First-principles data

Task: estimate the HSE12 result for C4H16B5NO11 (P1) (-0.75% biaxial strain in the (001) plane).
Answer: m_e* 0.72 m₀

Task: estimate the PBEsol+SOC result for Co7Al (Fm-3m, no. 225).
Answer: magnetization M 1.26 μB per atom

Q: What does HSE06 give for thortveitite-type In2Si2O7 (+1.6% uniaxial strain parallel to [001])?
A: The cell parameter a is 6.613 Å, the b-axis lattice constant is 8.596 Å, the unit-cell edge length c is 4.793 Å, the crystal density is 4.977 g/cm^3, the avg. NN distance r_NN is 1.716 Å and the minimum distance from Si to its nearest neighbors is 1.612 Å.
As measured, In2Si2O7 (C2/m) has a = 6.626, b = 8.604, c = 4.707 Å (single crystal, 300 K, single-crystal X-ray diffraction, on the paper's own axes). As measured, unstrained In2Si2O7 (C2/m) has a density of 5112 kg/m³.

Q: What does PBEsol give for Cu5Al4 (I4/mmm, no. 139) (-3% strain along the [100] axis, no transverse cell relaxation)?
A: The computed VBM–CBM gap is 0.00 eV.

Q: What does vdW-DF-C09 give for Ga4TeSe3 (Cm) (+1.6% uniaxial strain along [010]) (remark: doubtful: the differences between the cells may be largely numerical noise or rounding)?
A: The m_e* is 0.12 m₀.

Task: estimate the SCAN result for CdMnS2 (Cm, no. 8) (-1% (100) biaxial strain).
Answer: m_e* 0.27 m₀

Task: estimate the MACE-MPA-0 (machine-learned potential) result for CSi5 (C222, no. 21).
Answer: volume per atom 16.3 Å^3/atom

Task: estimate the vdW-DF2 result for WCo2Pt (I4/mmm, no. 139) (at 5 GPa).
Answer: density of states within about 0.4 eV of the Fermi energy 1.011 states/eV per atom and maximum local spin moment 0.696 μB

Task: estimate the HSE12 result for C5FeS5 (C2/c, no. 15).
Answer: computed VBM–CBM gap 3.06 eV

Q: What does HSE06 give for Ga2Al2NP3 (Cm, no. 8) (-1% (100) biaxial strain)?
A: The m_e* is 0.33 m₀.

Task: estimate the PBEsol result for B6NP5 (Pmm2) (remark: doubtful).
Answer: static k value 10.8

Q: What does HSE06 give for ordered LaAs2O4Br0.5Cl0.5 (I4/mmm, no. 139) (lattice parameters set to La2Sb4O8BrCl values)?
A: The computed VBM–CBM gap is 0.90 eV.